Computed values

In experiments on CuO (C2/c), the volume is 10.13 Å³/atom (diffraction). PET-MAD-S 1.6 (machine-learned potential) predicts that cupric oxide in P3m1, no. 156 has a volume per atom of 11 Å^3/atom. hybrid DFT (HSE06) predicts that In2Pd3 in I4/mmm, no. 139 has a volume per atom of 17 Å^3/atom. DFT (PBEsol) gives CdSeTe3Zn3 in R3m, no. 160 a volume per atom of 28 Å^3/atom. PBEsol+U predicts that AuY3Zn2 in P-3m1, no. 164 has a volume per atom of 22 Å^3/atom. DFT (PBEsol) predicts that InN4ScY2 in P4/mmm, no. 123 (ε_biax = -1.5% in the (001) plane) has a volume per atom of 13 Å^3/atom. HSEsol predicts that LaPt in P6_3/mmc, no. 194 has a volume per atom of 26 Å^3/atom. DFT (PBEsol) predicts that HfIn2Zn in P4/mmm, no. 123 has a volume per atom of 19 Å^3/atom. DFT (r2SCAN) predicts that Ga5P3Sb2 in I-4m2 has a volume per atom of 23 Å^3/atom.